Calculated properties

Formula	Symmetry	Case	Functional	Remark	Result	experimental value
Mg2AgGaTe4	I-42m	+4.5% uniaxial strain along [001], other dimensions held	PBEsol	without LO-TO splitting	highest phonon wavenumber at q = 0 (without LO–TO splitting) 248 1/cm	-
Sr2ScNbO6	R-3	-	PBEsol	-	static relative permittivity 62.8	-
TlSb2O4Br	P4/mmm	-	HSE06+BSE	-	median energy of optical excitations 5.212 eV	-
Mg2SeTe	R-3m	-	r2SCAN	-	electron effective mass 0.26 m_0	-
KN3	R-3m	-	HSE06	-	calculated band-gap energy 5.39 eV	-
Fe3Rh	Pm-3m	-	HSE06	not the ground state	magnetic moment per atom 2.64 μB/atom	Fe0.75Rh0.25 (alloy): saturation moment per atom = 2.39 μB (0 K)
Cu2InGaS4	I-4	-	LDA	-	E_form -0.65 eV/atom	-
ZrSn5N8	R-3m	-	MS1	-	E_form -0.05 eV/atom	-
LiBaSb	P63/mmc	-	HSE06	-	calculated E_g^dir 1.454 eV	-
LiInS2	I41/amd	-	MS2	-	electron effective mass 0.50 m_0	-
MgHgO2	R-3m	-	WC	doubtful	electron effective mass 0.43 m_0	-
Nb2W5	R-3m	-0.5% biaxial strain in the (0001) plane	HSE06	doubtful: differences from other cells or methods may come from unequal k-meshes, smearings or other settings	lowest optical phonon frequency at Γ (imaginary shown as negative) 144.5 1/cm	-
GeSbSe3	R-3	+1% uniaxial strain along [1-100], other dimensions held	rVV10	-	strain energy per atom 0.618 meV atom⁻¹; axial stress under uniaxial loading (tensile positive) 0.710 GPa	-
hexagonal Gd2O2S	P-3m1	-	HSE06	-	calculated band-gap energy 3.84 eV	optical gap = 4.6 eV (roughly, at an unstated temperature)
SrRhGe2Si	I4mm	-	LDA	-	E_form -0.65 eV/atom	-
AgCd2GaTe4	I-42m	-	AM05	-	calculated band-gap energy 0.48 eV	-
c-BN	-	+0.8% biaxial strain in the (110) plane	PBEsol	-	strain energy per atom 2.295 meV atom⁻¹; average of the two in-plane principal stresses (tension taken as positive) 7.953 GPa	-
TiIn	P4/mmm	on the lattice of TiAl	mBEEF	-	average DOS within approximately ±0.2 eV of the Fermi level 0.581 states/eV per atom; average v_F 4.615 10⁵ m/s	-
LaAgZn2	R3m	-	PBEsol	-	intrinsic resistivity at 300 K 57.9 uOhm cm	-
Al2B3N5	R3m	-2.25% biaxial strain in the (0001) plane, other dimensions held	PET-MAD-S 1.6 (machine-learned potential)	-	strain energy per atom 17.94 meV atom⁻¹; average of the two in-plane principal stresses (tension taken as positive) -17.53 GPa	-
Ti2Ru6B	Fm-3m	-	HSE12	-	calculated band-gap energy 0.00 eV	-
Zr3S3Se2Te	P3m1	-2.4% biaxial strain in the (0001) plane	r2SCAN+D3(BJ)	without LO-TO splitting	highest phonon wavenumber at q = 0 (without LO–TO splitting) 350 1/cm	-
Li2MgZnH6	R3	at 12 GPa	PBEsol	-	volume 7.2 Å3/atom	-
Sc3ZrTi2Co6	Cmmm	-	PBEsol	-	ΔH_mix relative to ScTiCo2 (P4/mmm) and ScZrCo2 (P4/mmm) 9.345 meV atom⁻¹; Poisson's ratio (Voigt–Reuss–Hill average) 0.311; v_L (polycrystal) 5.824 km s⁻¹; transverse elastic wave velocity in the polycrystal 3.052 km s⁻¹; Debye temperature from elastic wave velocities 419.7 K	-